Bi2TaSbO8 [Cm]
functional: DFT (PBEsol)
atomic volume: 13.6 Å^3/atom

indium(II) telluride (InTe) [P6₃/mmc]
functional: PET-OMat-S+D3(BJ) (machine-learned potential)
atomic volume: 35.5 Å^3/atom
expt.: InTe (Fm-3m): volume = 29.22 Å³/atom (diffraction)

L11 PtCu [R-3m]
functional: DFT (PBE)
atomic volume: 14.0 Å^3/atom

Ti2PtNiSi2 [P21/m]
functional: DFT (PBEsol)
atomic volume: 13.7 Å^3/atom

ordered Sn₀.₅Si₀.₅O₂ [Cmmm]
functional: DFT (r2SCAN)
atomic volume: 9.8 Å^3/atom

ordered HgTe₀.₂₅S₀.₇₅ [P4̄3m]
functional: DFT (PBEsol)
atomic volume: 27.7 Å^3/atom

LiMg₃Ag₄ [Im3̄m]
functional: DFT (PBE)
atomic volume: 18.0 Å^3/atom

Ta₂V [Fmmm]
functional: MACE-MPA-0 (machine-learned potential)
atomic volume: 16.7 Å^3/atom

carbon dioxide (CO₂) [P6₂22]
functional: MACE-MPA-0 (machine-learned potential)
atomic volume: 8.6 Å^3/atom
expt.: CO2 (Pa-3): volume = 14.82 Å³/atom (150 K, diffraction)

NaLi₂Ga₃S₃Se₃ [P31m]
functional: DFT (PBE)
atomic volume: 19.2 Å^3/atom

AlB₅O [C2/m]
functional: MACE-MPA-0 (machine-learned potential)
atomic volume: 8.6 Å^3/atom

rubidium tetrachlorocadmate (Rb₂CdCl₄) [I4/mmm]
functional: MS2
atomic volume: 31.8 Å^3/atom

Cs2SnI4Cl2 [I4/mmm]
functional: PET-OMat-S (machine-learned potential)
atomic volume: 44.9 Å^3/atom

η-AuSn4 [Ccce]
functional: MACE-MPA-0 (machine-learned potential)
atomic volume: 26.2 Å^3/atom
expt.: AuSn4 (Aea2): volume = 24.84 Å³/atom (diffraction)

Ge2Sb2Se2TeS2 [Cm]
functional: DFT (LDA)
atomic volume: 24.8 Å^3/atom

MgAl3Si8 [R-3m]
functional: DFT (PBEsol)
atomic volume: 17.7 Å^3/atom

ordered Al₀.₅In₀.₅P [Cm]
functional: DFT (PBE)
atomic volume: 23.4 Å^3/atom

ordered Cd₀.₇₅Zn₀.₂₅Te₀.₂₅Se₀.₇₅ [R3m]
functional: Stillinger-Weber (force field)
atomic volume: 27.9 Å^3/atom

tin antimonide (SnSb) [P6₃/mmc]
functional: DFT (PBE)
atomic volume: 30.0 Å^3/atom
expt.: SnSb (Fm-3m): volume = 28.79 Å³/atom (diffraction)

Cu2O [Pn-3m]
functional: DFT (r2SCAN)
atomic volume: 12.8 Å^3/atom
expt.: volume = 12.97 Å³/atom (diffraction)

CoCu₃ [P4/mmm]
functional: MEAM (force field)
atomic volume: 11.7 Å^3/atom

D022 NbPd₃
functional: PET-OMAD-S (machine-learned potential)
atomic volume: 15.0 Å^3/atom
expt.: volume = 15.01 Å³/atom (diffraction)

ordered Al₀.₅In₀.₅N [P4̄m2]
functional: DFT (PBEsol)
atomic volume: 12.8 Å^3/atom

ordered GaP₀.₅As₀.₂₅Sb₀.₂₅ [R3m]
functional: MACE-MPA-0 (machine-learned potential)
atomic volume: 23.6 Å^3/atom

ordered In₀.₅Ga₀.₅S₀.₅Se₀.₅ [R3m]
functional: PBE+D3(BJ)
atomic volume: 25.2 Å^3/atom

Ga4PAs2Sb [P-42m]
functional: PET-OMat-S (machine-learned potential)
atomic volume: 24.6 Å^3/atom

WIrO4 [Cmmm]
functional: SevenNet-l3i5 (machine-learned potential)
atomic volume: 11.6 Å^3/atom

SrZn₂Ag [P4/mmm]
functional: SevenNet-l3i5 (machine-learned potential)
atomic volume: 22.4 Å^3/atom

ordered Cd₀.₅Hg₀.₅Te [P4̄m2]
functional: PET-MAD-S 1.6 (machine-learned potential)
atomic volume: 35.4 Å^3/atom

Mn₃Fe₃GaAs [P4̄m2]
functional: SevenNet-l3i5 (machine-learned potential)
atomic volume: 12.3 Å^3/atom

AlB₃N₄ [P4̄3m]
functional: DFT (PBE)
atomic volume: 7.1 Å^3/atom

CdI2-type magnesium diiodide
functional: PET-OMAD-S+D3(BJ) (machine-learned potential)
atomic volume: 31.0 Å^3/atom
expt.: volume = 34.18 Å³/atom (150 K, diffraction)